DFT results

* Mo2N in Fd-3m, (110) face: r²SCAN work function Φ 4.37 eV; vs experiment: Mo2N (phase not stated): work function 5.33 eV
* FeScAlCrTe6 in P-1: r2SCAN+rVV10 volume 30.1 Å³ per atom
* BaWCu2 in Pmma: r²SCAN formation energy from the elements 0.06 eV atom⁻¹
* Lu2NiO4 in Pbam: r2SCAN+U calculated density 9.70 g/cc, decomposition energy ΔE_d (compound minus competing phases) 139 meV/atom
* Fe2SiO4 in C2/m: r²SCAN volume 9.5 Å³ per atom; vs experiment: Fe2SiO4 (Pnma): volume 10.91 Å³/atom (77 K, diffraction)
* B26P3 in P-1: r²SCAN shear elastic modulus 197 GPa, E 449 GPa
* LuZn11 in Pm-3m: r²SCAN calculated density 8.08 g/cc, decomposition energy ΔE_d (compound minus competing phases) -4 meV/atom, cohesive energy of the solid 1.90 eV atom⁻¹, DOS at the Fermi level 0.21 per eV per atom
* La2Fe2GeSi3 in Amm2: r²SCAN (remark: the magnetic order is undecided) net magnetic moment μ 0.67 Bohr magnetons per atom